Calculated properties

LiMg₂ [P6₃/mmc] by PBEsol → mean atomic volume 21 A^3/atom
ordered Ge₀.₂Si₀.₈C [I4̄m2], +2.4% uniaxial strain along [110] by PBEsol → mean atomic volume 11 A^3/atom
CoAgZn₂ [P4/mmm], +1% biaxial strain in the (001) plane, other dimensions held by PBE (remark: without LO-TO splitting) → ω_max(Γ) 217 1/cm
rhombohedral Al₄C₃, +2% uniaxial strain along [0001] by PBEsol → mean atomic volume 12 A^3/atom; vs measured: unstrained Al4C3 (R-3m): volume 11.42 Å³/atom (diffraction)
MnP-type VAs [Pnma], +2% biaxial strain in the (010) plane by PBE → lattice parameter a 5.984 Å, cell parameter along the b axis 3.276 Å, cell length c 6.397 Å, crystallographic density Dx 6.665 g/cm3, average nearest-neighbour interatomic distance 2.457 Å, shortest bond length from V to its first coordination sphere 2.457 Å; vs measured: VAs (Pnma): a = 5.85, b = 3.366, c = 6.289 Å (powder X-ray diffraction, on the paper's own axes); unstrained VAs (Pnma): density 6.28 g/cm³
LiIn [R3̄m] by LAK → calculated electronic band gap 0.0 eV
Ti2N2O [I4/mmm] by PBEsol → mean atomic volume 14 A^3/atom
PdAu2Cu3Sn2 [Pm] by LDA → N(E) within ~0.2 eV of EF 0.290 states/eV per atom
CdS [P6₃mc], at 1.5 GPa by PET-OMat-S+D3(BJ) (machine-learned potential) → mean atomic volume 25 A^3/atom; vs measured: CdS (F-43m) at ambient pressure: volume 24.81 Å³/atom (diffraction)
Cs [Im3̄m], -3% biaxial strain in the (111) plane by PBE (remark: doubtful) → elastic strain energy 1.789 meV/atom
ZrSnO₄ [Cmmm] by PBEsol (remark: without LO-TO splitting) → ω_max(Γ) 746 1/cm
YScAlN3 [C2/m] by PET-OMAD-S (machine-learned potential) → mean atomic volume 12 A^3/atom
Zn₂AsI [R3m] by vdW-DF-C09 (remark: without LO-TO splitting) → ω_max(Γ) 270 1/cm
TaSbSe₅ [I4mm] by PBEsol → mean atomic volume 45 A^3/atom
Ba2ZrNbO6 [P4/mmm] by PBEsol → N(E) within ~0.2 eV of EF 0.214 states/eV per atom
SiO₂ [C2] by PBE+D3(BJ) → calculated electronic band gap 5.7 eV; vs measured: SiO2 (phase not stated): band gap 9.0 eV (300 K)
h-BN [P63/mmc], -1.2% biaxial strain in the (0001) plane by r2SCAN+rVV10 → calculated minimum direct energy gap 4.250 eV; vs measured: BN (hexagonal layered, P63/mmc): smallest direct gap 6.36 eV (film, 300 K, photocurrent excitation spectroscopy)
SnSi4Ge5 [I-4], +1.6% uniaxial strain along [001] by r²SCAN → lattice parameter a 8.892 Å, cell length c 5.746 Å, crystallographic density Dx 4.343 g/cm3, average nearest-neighbour interatomic distance 2.429 Å, shortest bond length from Si to its first coordination sphere 2.404 Å, longest Si–neighbour distance in the first coordination sphere 2.428 Å
KNaNb₂O₆ [R3] by r²SCAN → formation energy -2.8 eV/atom
Y₂PbSnO₆ [R32] by r²SCAN → electron effective mass 2.90 m₀
α-GaAsO₄ [P3₁21], -2% biaxial strain in the (0001) plane by PBE (remark: doubtful) → hole effective mass mh* harmonically averaged over directions 3.528 m₀
SbI₂, ultrathin sheet by PBEsol → formation energy -0.1 eV/atom
SnS₂, ultrathin sheet, on the lattice of WS2 by LDA → average nearest-neighbour interatomic distance 2.529 Å, vertical distance between the top and bottom atoms 3.539 Å, average Sn-site bond length (6 nearest neighbors) 2.529 Å
rocksalt InAs, -0.8% biaxial strain in the (111) plane by SCAN → calculated electronic band gap 0.0 eV; vs measured: unstrained InAs (cubic, F-43m): band gap 0.36 eV (300 K)